Computed values

In the lab, PdCoO2 (R-3m) shows a plasma energy of 0.285 eV (along c, at room temperature, from a fit to reflectance spectra, on a single crystal). Calculations on delafossite PdCoO2 (space group #166) (+3.6% [11-20]/[0001] shear strain) with r2SCAN yield a DOS within ~0.2 eV of EF of 0.129 states/eV per atom, a directionally averaged bare plasma frequency of 3.752 eV, a bulk resistivity × MFP, directional mean of 23.31 10⁻¹⁶ Ω m², a strain energy of 2.539 meV atom⁻¹ and a shear stress component of 2.211 GPa.

Calculations on AgCu6Si (space group #187) with PBEsol yield a minimum optical phonon frequency ω_min at the Γ point (imaginary modes negative) of 80.88 cm⁻¹, a phonon-limited in-plane resistivity ρab at 300 K of 9.530 micro-ohm cm, a c-axis electron-phonon resistivity at 300 K of 5.287 micro-ohm cm, an electron-phonon coupling parameter of 0.250 and a 300 K electron mean free path of 16.17 nm.